Computed values

Ga3ScO6 (space group R-3, rhombohedral) by PBEsol -> bulk modulus B 185 GPa
BeZnS2 (space group P-4m2) by rSCAN -> theoretical lowest direct bandgap 3.632 eV
Al2Ga2GeSb2Te (space group C2, monoclinic) by PBEsol -> bulk modulus B 52 GPa
ordered Al0.4In0.2Ga0.4As (space group Cm, monoclinic), +2.4% biaxial strain in the (010) plane by PBEsol -> frequency of the lowest Γ-point optical mode (negative values denote imaginary frequencies) 52.81 cm^-1
Ca2CuNi2 (space group Immm) by HSE06 -> DOS within ~0.2 eV of E_F 0.308 states/eV per atom
TiGe (space group P4/mmm) by HSE12+SOC -> theoretical band gap 0.0 eV
Mg6Al2N (space group Fm-3m, cubic) by PET-OMAD-S (machine-learned potential) -> polycrystalline longitudinal sound velocity 6.588 km s⁻¹, transverse acoustic velocity v_T in polycrystalline form 3.765 km s⁻¹, Debye temperature from elastic constants 474.3 K
face-centered cubic Pd, -1.6% uniaxial strain along [111] by HSE06 -> DOS within ~0.2 eV of E_F 1.467 states/eV per atom, average Fermi velocity 3.846 10⁵ m/s, ΔE vs. the undeformed cell 1.491 meV/atom, uniaxial stress σ (positive in tension) -2.116 GPa
ZrSnO4 (space group Cmmm, orthorhombic), at 4 GPa by PET-OMAD-S (machine-learned potential) (remark: without LO-TO splitting) -> highest optical phonon frequency at Γ 759 cm^-1
Zn4SSeTe2 (space group Cm) by LDA -> V/N 24 Å³ per atom
BSb (space group P63mc, hexagonal) by PBEsol -> V/N 18 Å³ per atom
CaBiAsO6 (space group P312, trigonal) by LDA -> Debye temperature from elastic constants 424.4 K
Ba2ScHfO6 (space group Fm-3m, cubic) by LDA -> Hill-averaged Poisson ratio 0.271, polycrystalline longitudinal sound velocity 6.146 km s⁻¹, transverse acoustic velocity v_T in polycrystalline form 3.445 km s⁻¹, Debye temperature from elastic constants 474.4 K
chalcopyrite CuInS2 (space group I-42d, tetragonal), +2% biaxial strain in the (001) plane by HSE06 (remark: without LO-TO splitting) -> highest optical phonon frequency at Γ 321 cm^-1; vs experiment: unstrained CuInS2 (I-42d): highest zone-centre phonon 328 cm⁻¹ (infrared spectroscopy)
Mg2Y3Sc (space group P4/mmm, tetragonal), +3% uniaxial strain along [100], other dimensions held by PBEsol -> DOS within ~0.2 eV of E_F 1.495 states/eV per atom, ΔE vs. the undeformed cell 4.520 meV/atom, uniaxial stress σ (positive in tension) 1.735 GPa
Mg2Ge2AsP3 (space group C2) by LDA -> V/N 22 Å³ per atom
Au (space group Fm-3m, cubic) by PET-OMAD-S (machine-learned potential) -> polycrystalline longitudinal sound velocity 3.089 km s⁻¹, transverse acoustic velocity v_T in polycrystalline form 0.954 km s⁻¹, Debye temperature from elastic constants 126.0 K; vs experiment: longitudinal speed of sound 3.25 km/s, transverse speed of sound 1200 m/s (293 K, hard-drawn), Debye temperature 175 K (from electrical resistivity)
MgGeN2 (space group R3m, rhombohedral) by SCAN0 -> theoretical lowest direct bandgap 2.387 eV; vs experiment: MgGeN2 (Pna21): band gap 4.28 eV (film, optical transmittance)
Hf2Nb2N3 (space group I4/mmm, tetragonal) by PBEsol -> room-temperature resistivity 22 uOhm cm
Ta2W4Mo (space group R-3m, rhombohedral) by EAM (force field) -> frequency of the lowest Γ-point optical mode (negative values denote imaginary frequencies) 113.4 cm^-1
CuAl3P2Se2 (space group P-4m2), -1% biaxial strain in the (001) plane by AM05 (remark: doubtful) -> relative permittivity ε_r (electronic contribution, averaged over directions) 8.106, orientationally averaged refractive index in the long-wavelength limit 2.847
Ti3NbN2 (space group Imm2, orthorhombic) by PET-OMat-S (machine-learned potential) -> Voigt–Reuss–Hill shear modulus 78.77 GPa, Young's modulus E in the Hill approximation 205.9 GPa, Hill-averaged Poisson ratio 0.307, polycrystalline longitudinal sound velocity 7.113 km s⁻¹, transverse acoustic velocity v_T in polycrystalline form 3.755 km s⁻¹, Debye temperature from elastic constants 530.1 K
MnRu2Bi (space group Fm-3m, cubic), on the lattice of MnRu2Sb by LDA -> DOS within ~0.2 eV of E_F 0.698 states/eV per atom, average Fermi velocity 2.757 10⁵ m/s, spin polarization ratio near the Fermi energy 94.15 %, maximum atom-resolved spin moment 3.269 μ_B
LaBiO2S (space group P21/m, monoclinic) by r2SCAN -> V/N 20 Å³ per atom